Simulation summary

* Sn4S5O (Cm): HSE06 computed band gap 1.76 eV
* rhombohedral GeGa2Te4 (R-3m): HSE06 computed band gap 0.00 eV
* rhombohedral Li2MgZnN2 (R3m), [11-20]–[1-100] shear strain: +1.5%: DSH computed band gap 3.13 eV
* Zn2PN3 (Cmc21): B1WC computed band gap 4.04 eV [experimental value: band gap = 3.8 eV (powder, 295 K, diffuse reflectance)]
* zinc oxide (ZnO): LDA computed band gap 0.81 eV [experimental value: band gap = 3.3 eV (298 K)]
* tetragonal BaCd3Te4 (P4/mmm): HSE06 computed band gap 0.00 eV
* orthorhombic perovskite lanthanum scandate, uniaxially strained by +2.4% along [010]: HSE06 computed band gap 5.85 eV [experimental value: unstrained LaScO3 (Pnma): band gap = 6.0 eV (onset of optical conductivity)]
* tetragonal Ca2ZnGa3Al4 (P-4m2): HSE06 computed band gap 0.00 eV
* orthorhombic Ca2Co2BSi (Immm), (100) in-plane biaxial strain of -3%: HSE06 computed band gap 0.00 eV
* orthorhombic Re2CoSn3 (Cmmm): HSE06 computed band gap 0.00 eV
* hexagonal Ta4GaC2P (P-6m2): HSEsol computed band gap 0.00 eV
* BeCdSn2SbAs3 (Cm): SG4 computed band gap 0.00 eV
* orthorhombic Sn4SSe3 (Pmmm), lattice parameters set to Pb4SSe3 values: SCAN+rVV10 computed band gap 0.00 eV [experimental value: unstrained Sn4SSe3 (alloy, Pnma): band gap = 0.99 eV (77 K)]
* orthorhombic cesium lead bromide, uniaxially strained by -0.8% along [001]: r²SCAN+rVV10+SOC computed band gap 2.72 eV
* orthorhombic InAlPSb (Pmm2), external pressure of 6 GPa: TASK computed band gap 1.12 eV
* rhombohedral HgCd3STe3 (R3m): r²SCAN+rVV10 computed band gap 0.20 eV